SSe3Te2Zn6 [P3m1], at 4.5 GPa
functional: optB88-vdW
volume: 23.0 Å³ per atom

AlCu2GaS4 [I-4]
functional: DFT-LDA
volume: 17.7 Å³ per atom

Cl12Cs4GeHf [R-3m]
functional: GGA-PBE
volume: 33.3 Å³ per atom

CoNi2RuSi8 [Cmmm], +2.25% biaxial strain parallel to (001)
functional: PET-OMat-S (machine-learned potential)
volume: 13.9 Å³ per atom

wurtzite MgS [P63mc], -0.8% biaxial strain parallel to (0001)
functional: GGA-PBEsol
volume: 22.4 Å³ per atom
experiment: unstrained MgS (Fm-3m): volume = 17.61 Å³/atom (diffraction)

TaIrCo2 [P4/mmm]
functional: PET-OMat-S (machine-learned potential)
volume: 13.1 Å³ per atom

zinc blende InSb [F-43m], uniaxial [111] strain of -1.2%
functional: GGA-PBEsol
volume: 34.5 Å³ per atom
experiment: unstrained InSb (F-43m): volume = 33.85 Å³/atom (diffraction)

ordered Ge0.5Si0.5O2 [Cmmm], uniaxial [001] strain of -2%
functional: PET-OMat-S (machine-learned potential)
volume: 8.8 Å³ per atom

ordered Ga0.5Al1.5O3 [R-3], +2% biaxial strain parallel to (0001)
functional: MACE-MPA-0+D3(BJ) (machine-learned potential)
volume: 9.7 Å³ per atom

CN4V5 [R-3m], -2% biaxial strain parallel to (11-20)
functional: GGA-PBEsol
volume: 8.3 Å³ per atom

γ-Ge3N4 [Fd-3m]
functional: GGA-PBEsol
volume: 10.0 Å³ per atom

Cr3Si-type Nb3Sb, -1.2% biaxial strain parallel to (001)
functional: AM05
volume: 17.8 Å³ per atom
experiment: unstrained Nb3Sb (Pm-3n): volume = 18.24 Å³/atom (diffraction)